BaAl2Si2 (space group I4/mmm) by DFT (PBE) => atomic volume 22.6 Å³ per atom; vs expt.: BaAl2Si2 (Pnma): volume = 23.16 Å³/atom (298 K, diffraction)
ordered Sr0.5Ca0.5TcO3 (space group #31) by r2SCAN meta-GGA => crystallographic density Dx 5.80 g cm⁻³, crystal binding energy relative to isolated atoms 5.76 eV/atom
NaAlS2 (space group #166) by r2SCAN+rVV10 => formation energy -1.40 eV/atom
KLi2Sb (space group #59) by DFT (PBE) => net magnetization 0.00 μ_B/atom
Li5GdBi3 (space group #166) by DFT (PBE) => net magnetization 0.77 μ_B/atom
pyrite-type MgTe2 by r2SCAN+rVV10 => formation energy -0.72 eV/atom
CsRb2Br3 (space group #139) by r2SCAN+rVV10 => formation energy -1.98 eV/atom
Zr2VOs3 (space group #194) by DFT (PBE) => net magnetization 0.00 μ_B/atom
laurionite-type Ba(OH)I by r2SCAN+rVV10 => atomic volume 24.6 Å³ per atom
Hf3W2Os3 (space group #193) by DFT (PBE) => formation energy -0.26 eV/atom
TlFe(SO4)2 (space group #148) by r2SCAN meta-GGA => crystallographic density Dx 4.48 g cm⁻³, energy above the convex hull of competing phases -29 meV atom⁻¹, crystal binding energy relative to isolated atoms 4.45 eV/atom
BaSr3NiO5 (space group R3m) by r2SCAN+U => formation energy -2.50 eV/atom
LaMgSnBr (space group #164) by r2SCAN+rVV10 => atomic volume 31.8 Å³ per atom
NiO(OH) (space group Cm) by r2SCAN+U => crystallographic density Dx 4.64 g cm⁻³, energy above the convex hull of competing phases 40 meV atom⁻¹; vs expt.: NiO(OH) (β): density = 4.62 g/cm³ (powder, X-ray diffraction)
PdSb2 (space group #12), spin polarization neglected by r2SCAN meta-GGA => formation energy -0.10 eV/atom
Cs2LuAlO4 (space group #4) by r2SCAN meta-GGA => formation energy -2.80 eV/atom
MnFeO3 (space group #146) by r2SCAN meta-GGA => formation energy -1.86 eV/atom
Mn3AsN (space group P-4m2) by r2SCAN meta-GGA => formation energy -0.45 eV/atom
Sr2Rh3Pb2 (space group #166) by r2SCAN meta-GGA => crystallographic density Dx 9.40 g cm⁻³, crystal binding energy relative to isolated atoms 3.71 eV/atom, DOS at the Fermi level 0.52 per eV per atom
Fe3Pd (space group #123) by r2SCAN meta-GGA => net magnetization 2.29 μ_B/atom
SmReB2 (space group #62) by r2SCAN meta-GGA => bulk modulus K 204 GPa
La5Y2Rh3 (space group #199) by r2SCAN meta-GGA => calculated bandgap 0.00 eV
LiBi3O4I2 (space group #38) by r2SCAN+D4 => atomic volume 20.7 Å³ per atom
Ba4Sr2Ta2O11 (space group #8) by HSE06 hybrid DFT => formation energy -2.99 eV/atom
NaCaMn2O5 (space group #26) by r2SCAN meta-GGA => maximum local magnetic moment 3.04 Bohr magnetons, μ_0M_s 0.12 T, min(E_non-FM) − EFM -27.9 meV per magnetic atom
Cs2OsO4Cl2 (space group #160), start: r²SCAN by G0W0 from r2SCAN => minimum over k of Ec(k) − Ev(k) in r2SCAN-based G0W0 4.61 eV, Eg,dir − Eg (G0W0 on r2SCAN) 0.00 eV
LaMnO3 (space group Imma) by r2SCAN+U => maximum local magnetic moment 3.73 Bohr magnetons, μ_0M_s 0.77 T, Fermi-level spin polarization magnitude 100 %, min(E_non-FM) − EFM 93 meV per magnetic atom; vs expt.: LaMnO3 (Pnma): ordered moment = 3.7 μB (for Mn)
MnS (space group #194) by HSE06 hybrid DFT => calculated smallest valence-to-conduction band separation at the same k-point 2.89 eV
Cs2LiScBr6 (space group #225) by r2SCAN+rVV10 => shear modulus of elasticity 14 GPa, Young's modulus 35 GPa
calcium ferrite-type NaMn2O4 by r2SCAN+U => crystallographic density Dx 4.61 g cm⁻³, energy above the convex hull of competing phases -19 meV atom⁻¹
BiFeO3 (space group #54) by r2SCAN+rVV10 => maximum local magnetic moment 3.49 Bohr magnetons, μ_0M_s 0.00 T, min(E_non-FM) − EFM -238 meV per magnetic atom; vs expt.: BiFeO3 (R3c): ordered moment = 3.8 μB (for Fe, approximate), saturation magnetisation = 0.0146 T (nanostructure, 300 K, weak ferromagnetism, nanocrystalline film, from hysteresis loop)
C6HO6N3Br2 (space group #5) by r2SCAN+D4 => atomic volume 14.0 Å³ per atom; vs expt.: volume = 14.61 Å³/atom (296 K, diffraction)